formula; space group; lab value; method; volume [Å³ per atom]
Pb2YSbO6; R3; Pb2YSbO6 (C2/c): volume = 14.33 Å³/atom (300 K, diffraction); r2SCAN meta-GGA; 14.6
Fe₈Pt; I4/mmm, no. 139; -; r2SCAN meta-GGA; 12.2
O₃₀S₁₉SeZr₂₅; C2, no. 5; -; HSE06 hybrid DFT; 13.2
O₈SbZr₃; P1, no. 1; -; r2SCAN meta-GGA; 12.6
In2GeTeSe; P3m1; -; r2SCAN+rVV10; 30.6
ordered W₀.₅Mo₀.₅; Cmme, no. 67; -; DFT (PBEsol); 15.5
CdCl₂; P4₂/mnm, no. 136; CdCl2 (R-3m): volume = 24.94 Å³/atom (diffraction); r2SCAN+rVV10; 25.0
K2AgSb; Cmcm; K2AgSb (C2221): volume = 33.97 Å³/atom (diffraction); r2SCAN+rVV10; 33.3
BaN₂Sn; R3̄m, no. 166; -; r2SCAN+rVV10; 15.8
O₁₂Pb₂Ti₅; P2₁/m, no. 11; -; r2SCAN+U+rVV10; 20.0
Cu₂NbSi; Cmcm, no. 63; -; DFT-LDA; 12.8
GeO₆WZn; P312, no. 149; -; r2SCAN meta-GGA; 10.7
TiRh3; Pm-3m; volume = 13.96 Å³/atom (diffraction); r2SCAN meta-GGA; 13.9
Cl₂Sn; P3̄m1, no. 164; Cl2Sn (Pnma): volume = 26.49 Å³/atom (diffraction); HSE06+D3; 29.3
CuTi8N4S8; R-3m; -; r2SCAN meta-GGA; 14.3
Ca₉In₂O₁₂; P1, no. 1; -; r2SCAN meta-GGA; 14.0